DFT results

natrotantite (Na2Ta4O11), Li substitutional on Na, site fraction 1/4
functional: mBJ
computed width of the largest electronic gap close to E_F: 4.858 eV
computed energy gap between occupied and unoccupied states: 4.858 eV
observed: undoped Na2Ta4O11 (R-3c): band gap 4.3 eV (powder)

rhombohedral W6Mo in R-3, #148
functional: MACE-MPA-0 (machine-learned potential)
mean atomic volume: 16.0 Å^3/atom

InGa4AlSb6 in R3, neutral Sb vacancy (next to 4 Ga), 24-atom cell, from the pure elements
functional: DFT (PBE)
remark: doubtful: it includes the strain energy of another functional's geometry
formation energy: 2.45 eV

nisbite (NiSb2), (010) face, film 6.4 angstroms in thickness
functional: DFT (PBE)
electron work function: 4.36 eV

orthorhombic RhPtO4 in Cmmm, #65, (010) face, film 12.9 angstroms in thickness
functional: DFT (PBE)
surface energy σ: 0.85 J/m^2

1T-FeI2, 2D form, 2 monolayers
functional: r2SCAN meta-GGA
electron work function: 5.07 eV

hexagonal InGaSe2 in P6_3mc, #186, 2D form, 1 monolayer
functional: rSCAN
computed minimum direct energy gap: 2.110 eV

tetragonal WMoO6 in P4mm, #99, neutral Mo on the W site, 32 atoms per supercell
functional: HSE06 hybrid DFT
computed width of the largest electronic gap close to E_F: 1.089 eV
computed energy gap between occupied and unoccupied states: 1.089 eV

monoclinic Mg8S6TeSe in Pm, #6
functional: DFT (PBEsol)
electron effective mass: 0.23 m_e

trigonal Ta2NbC3 in P-3m1, #164, neutral native C interstitial, 24 atoms per supercell
functional: r2SCAN meta-GGA
largest displacement of a host atom: 0.280 angstrom

Mn3Sn in P63/mmc
functional: DFT (PBE)
net spin moment: 1.30 μB per atom

Ag, (001) surface slab, ~10 Å thick, outermost Ag replaced by In
functional: r2SCAN meta-GGA
N(E) within ~0.2 eV of E_F: 0.399 states/eV per atom

CsCdBr3 in P63/mmc
functional: r²SCAN+D4
computed minimum direct energy gap: 3.559 eV
observed: optical gap 4.1 eV (experimental value quoted from earlier work)

chalcopyrite LiInTe2 in I-42d, #122, neutral Li-site vacancy, 32 atoms per supercell
functional: DFT-LDA
computed width of the largest electronic gap close to E_F: 1.258 eV
computed energy gap between occupied and unoccupied states: 0.000 eV
observed: undoped LiInTe2 (chalcopyrite, I-42d): band gap 1.46 eV

rhombohedral Al2PAs in R3m, #160, (11-20) face, film 4.0 angstroms in thickness
functional: DFT-LDA
conduction band minimum below the vacuum level: 3.98 eV

hexagonal WVS2Te2 in P-6m2, #187
functional: PBE+D3(BJ)
unit-cell parameter a: 3.268 angstrom
c-axis length: 13.07 angstrom